Calculated properties

BiTeI in No. 156, after r2SCAN+rVV10 structural relaxation by evGW0 → computed least direct gap 1.95 eV [lab value: BiTeI (P-3m1): band gap 0.38 eV]
Bi2Hg3S2Cl8 in C2/m by HSE → lattice constant a 13.142 Å, lattice constant b 7.557 Å, lattice constant c 9.466 Å, cell angle β 117.00 degrees [lab value: a = 12.938, b = 7.383, c = 9.261 Å (on the paper's own axes)]
D022 VPt3 in No. 139 by SCAN → volume 14.4 Å³ per atom [lab value: volume 14.58 Å³/atom (diffraction)]
Co2SiO4 in Pnma by r²SCAN+D4 → lattice constant a 10.192 Å, lattice constant b 5.960 Å, lattice constant c 4.778 Å [lab value: a = 10.287, b = 5.989, c = 4.778 Å (55 K, diffraction, on the paper's own axes)]
wurtzite GaN by GGA-PBEsol → bulk modulus 189 GPa [lab value: bulk modulus 188 GPa (hexagonal)]
B1 SrS by optB86b-vdW → TO phonon at Γ 188 cm⁻¹ [lab value: zone-centre TO phonon 194 cm⁻¹ (NaCl type)]
γ-CuCl by DFT-LDA → highest phonon at Γ with LO-TO splitting 217 cm⁻¹, LO phonon at Γ 217 cm⁻¹ [lab value: zone-centre LO phonon 207 cm⁻¹ (zincblende)]
Bi2Ge3O9 in No. 176 by revPBE → lattice constant a 7.227 Å, lattice constant c 10.394 Å [lab value: a = 7.006, c = 9.786 Å (diffraction)]